First-principles data

At the PET-MAD-S 1.6 (machine-learned potential) level, Ge4WSiO8 (space group #10) shows a G_Hill of 34.96 GPa and an isotropic Young's modulus in the Voigt–Reuss–Hill (VRH) scheme of 92.12 GPa.
According to r2SCAN+D3(BJ), Sn3TiSe8 (space group #12) ((100) plane strained biaxially by -1%) has a mean atomic volume of 25.1 Å³ per atom.
According to LAK, NiZrSi2 (space group #123) (in the unit cell of TiNiSi2) has a total magnetic moment per atom of 0.00 μB per atom.
At the GGA-PBE level, Ag3Ni2Sr (space group #191) (remark: doubtful) shows a D(E) averaged from about 0.2 eV below to about 0.2 eV above E_F of 0.546 states/eV per atom.
According to r²SCAN, an ultrathin sheet of GeBr2 (remark: without LO-TO splitting) has a top zone-centre optical mode of 214 cm^-1.
According to GGA-PBE, Mg5S3SeTe (space group #44) has a mean atomic volume of 25.8 Å³ per atom.
According to non-SCC DFTB (tight binding), orthorhombic tridymite (SiO2) (space group #20) ((001) plane strained biaxially by +1.2%) has a mean atomic volume of 14.2 Å³ per atom. When unstrained SiO2 (C2221) is measured, the volume is 15.08 Å³/atom (diffraction).
According to GFN1-xTB (tight binding), AlGa6P2As5 (space group #160) (+1% uniaxial deformation along [0001]) has a strain-induced change in total energy of 0.728 meV per atom and a longitudinal stress in uniaxial tension (+) or compression (−) of 1.002 GPa.
At the GGA-PBE level, Ir6MoNb (space group #187) (pressure: 2.5 GPa) shows a computed band gap of 0.00 eV.
According to PBEsol0, Ga3InP4 (space group #115) has a computed minimum direct band gap of 2.847 eV.
According to GGA-PBEsol, Ru3NbO8 (space group #65) (pressure: 6 GPa) has a D(E) averaged from about 0.4 eV below to about 0.4 eV above E_F of 0.515 states/eV per atom.
According to GGA-PBE, Al3MnDy8 (space group #186) has a lattice constant a of 10.31 Å and a lattice parameter c of 6.737 Å.
At the HSE06@PBE level, ilmenite-type NbNaO3 (+1% uniaxial deformation along [11-20]) shows a computed band gap of 5.98 eV. In the lab, unstrained NbNaO3 (perovskite, Pbcm) shows a band gap of 3.3 eV.
At the HSE06@PBE level, Ta2O5 (space group #59) (+1.5% uniaxial deformation along [001]) shows a computed band gap of 4.22 eV. Experimentally, unstrained Ta2O5 (Amm2) has a band gap of 4.0 eV (powder, diffuse reflectance).
At the PET-OMat-S (machine-learned potential) level, TaLi2AsO6 (space group #146) ((0001) plane strained biaxially by +1.2%) shows a mean atomic volume of 10.0 Å³ per atom.
At the HSE06@PBE level, wurtzite ZnSe (space group P63mc) (+2% biaxial strain in the (0001) plane) shows a computed minimum direct band gap of 2.293 eV. In experiments on unstrained ZnSe (wurtzite, P63mc), the band gap is 2.83 eV (300 K, direct).